Simulation summary

## LaCoSb2 (space group P4/nmm)
r2SCAN+rVV10 results
largest atomic moment: 1.43 μB
magnetisation: 0.00 T
size of the spin polarisation at Fermi level: 0.00 %
lead of parallel spins over the best other order: -21 meV per magnetic atom

## BiInS2 (space group P21/m), (20-1) surface
r²SCAN results
work function: 5.13 eV

## Zr4CN3 (space group R-3m), neutral N vacancy
r²SCAN results
change of the net moment by a vacancy: 0.00 μB

## HgCd4Ga2Se8 (space group #119)
a fit to the RPA's screening (on r2SCAN's bands) results
inverse range of the screening: 1.19 Å⁻¹

## Cu6MgO8 (space group Fm-3m)
r²SCAN results
remark: the magnetic order is undecided
net magnetic moment: 0.13 μB/atom

## Ti2NbAl (space group Cmcm), (001) surface
r²SCAN results
remark: on (001), with the saddle 0.70 eV below the gas
barrier to splitting gaseous H2O in r2SCAN: 0.00 eV

## CaPd2Ga (space group P63/mmc), no spin
r²SCAN results
volume: 19.3 Å³/atom

## KNa2P3O9 (space group #2)
r²SCAN results
bulk modulus: 34 GPa

## Bi4SnTe7 (space group P-3m1)
optB86b-vdW results
formation energy: -0.24 eV/atom
experimental value: formation enthalpy -255.8 kJ/mol (298 K, EMF)

## Ag2GeTe3 (space group #44)
r2SCAN+rVV10 results
net magnetic moment: 0.00 μB/atom

## roquesite (CuInS2)
r2SCAN+rVV10 results
shear modulus: 26 GPa
Young's modulus: 71 GPa

## MoPt2Si3 (space group #26)
r²SCAN results
volume: 14.7 Å³/atom
experimental value: volume 14.57 Å³/atom (293 K, diffraction)

## RbTi3NbO9 (space group #31)
r²SCAN results
bulk modulus: 137 GPa

## Ba24TaW6ReO48 (space group #225), spin-paired calculation
HSE results
volume: 17.3 Å³/atom

## Mg3MnNi8 (space group #160)
r²SCAN results
energy of the cheapest swap of two unlike atoms: -0.02 eV

## SrZnF4 (space group I41/a)
r2SCAN+rVV10 results
formation energy: -3.43 eV/atom

## Ca3GeN3 (space group #148)
r2SCAN+rVV10 results
formation energy: -1.04 eV/atom

## Ag2Al2Te3Se (space group #5)
r2SCAN+rVV10 results
net magnetic moment: 0.00 μB/atom

## Bi16GeO19(SO3)7 (space group #1)
HSE results
net magnetic moment: 0.00 μB/atom

## Cu2CdGeTeS3 (space group Cm), P on S's site
the study of a defect (r2SCAN, against HSE06's band edges) results
defect's formation energy in mid-gap, under the growth that favours it: 0.91 eV

## CaSb2Te4 (space group #160)
r²SCAN results
formation energy: -0.51 eV/atom

## Cu2GaAlO4 (space group #10)
r2SCAN+rVV10 results
formation energy: -1.93 eV/atom

## CdI2-type SiS2, (0001) face
r2SCAN+rVV10 results
surface energy: 0.15 J/m2

## AgCuCdSiTe4 (space group I-4)
HSE results
theoretical band gap: 1.48 eV

## CsSb2F7 (space group C2/c)
r2SCAN+rVV10 results
volume: 17.4 Å³/atom
experimental value: volume 18.57 Å³/atom (diffraction)

## Ta3O2 (space group #123)
r²SCAN results
volume: 14.4 Å³/atom

## Ti3WMo2B4 (space group #38), (122) face
r²SCAN results
surface energy: 3.05 J/m2

## Ru2Si3 (space group Pbcn), interstitial Li
r²SCAN results
remark: may include the filling of a band
binding energy of one added Li atom: -0.73 eV
voltage for one added Li atom: -0.73 V

## Sr7CaMn4Ge8O4S24 (space group Cm)
r²SCAN results
bulk modulus: 46 GPa

## Ge2AsTe4 (space group #12)
r2SCAN+rVV10 results
density: 6.19 g/cm³
energy above competing phases: 80 meV/atom
cohesive energy: 2.97 eV/atom
states at Fermi level: 0.32 per eV per atom

## La6BiS4 (space group Cmcm), (023) surface
r2SCAN+rVV10 results
work function: 2.70 eV

## chalcopyrite AgInS2 (space group I-42d), (110) surface, atoms: as cut
HSE06, as a correction to r2SCAN+rVV10 results
ionisation energy by HSE06: 5.57 eV
electron affinity by HSE06: 4.01 eV